Zr$_3$GeO$_8$ (space group No. 215) was studied in hybrid DFT (HSE06), where its calculated min. direct gap equals 5.795 eV, its arithmetic mean of the Voigt and Reuss shear moduli equals 101.1 GPa, its Young's modulus E in the Hill approximation equals 266.0 GPa, its C$_{11}$ equals 407.1 GPa, its C$_{12}$ equals 157.4 GPa and its C$_{44}$ equals 87.71 GPa.

Within DFT (r2SCAN), MoB$_2$ (space group No. 141) (on the lattice of TaB2) is found to have a mean nearest-neighbor separation of 2.000 Å and a ⟨d⟩ from the Mo site to its 12 NNs of 2.417 Å.

Within optB88-vdW+U, ZrTiO$_4$ (space group No. 7) (on the lattice of HfZrO4) is found to have a calculated VBM–CBM gap of 3.2 eV. Experiment gives unstrained ZrTiO4 (alloy, Pbcn) a band gap of 3.65 eV (diffuse reflectance at room temperature).

Sb$_4$GaNAs$_4$ (space group No. 82) was studied in hybrid DFT (HSE06) (remark: without LO-TO splitting), where its maximum zone-center phonon frequency (no LO-TO splitting) equals 404 1/cm.

InGaAl2Sb4 (space group P-42m) was studied in hybrid DFT (HSE06), where its calculated VBM–CBM gap equals 0.9 eV.

Nb$_2$C (space group No. 164) was studied in MACE-MPA-0 (machine-learned potential), where its enthalpy of formation equals -0.5 eV atom⁻¹. In experiments on Nb2C (β), the formation enthalpy is -195 kJ/mol, or -0.67359 eV/atom (298.15 K).

Hf$_2$IrAl$_3$ (space group No. 166) was studied in LDA (VWN), where its near-Fermi-level density of states (DOS, window half-width ≈ 0.2 eV) equals 0.653 states/eV per atom.

Within r2SCAN+D3(BJ)-ATM, Rb$_3$NaLiI$_5$ (space group No. 44) is found to have a volume per atom of 39 A^3/atom.

Within DFT (PBEsol), TaNb$_2$Co$_2$Mo (space group No. 65) (on the lattice of TaNb2W2Mo) is found to have a net magnetic moment μ of 0.4 μ_B/atom.

Within hybrid DFT (HSE06), Ag$_4$Sn$_2$Se$_3$STe$_2$ (space group No. 1) is found to have an enthalpy of formation of -0.3 eV atom⁻¹.

Within hybrid DFT (HSE06), KNaLiSb (space group R3m) is found to have a calculated min. direct gap of 0.772 eV.

Within PBEsol+DMFT, NaLi$_2$MoF$_6$ (space group No. 148) (+3% uniaxial strain along [0001]) is found to have a calculated VBM–CBM gap of 3.6 eV.

MgCdZn$_3$S$_5$ (space group No. 160) (+2% uniaxial strain along [1-100], other dimensions held) was studied in DFT (LDA), where its calculated VBM–CBM gap equals 1.4 eV.

Within MN15-L, MnRuZn$_4$ (space group No. 123) (remark: doubtful) is found to have a net magnetic moment μ of 0.5 μ_B/atom.

Within DFT (r2SCAN), InAlSb2 (space group R3m) (+1.6% uniaxial strain along [11-20], other dimensions held) is found to have a total energy per atom referenced to zero strain of 2.252 meV per atom and a uniaxial stress (+ tensile, − compressive) of 1.377 GPa.

Within DFT (PBEsol), YbNi$_4$Au (space group No. 216) (remark: without LO-TO splitting) is found to have a maximum zone-center phonon frequency (no LO-TO splitting) of 326 1/cm.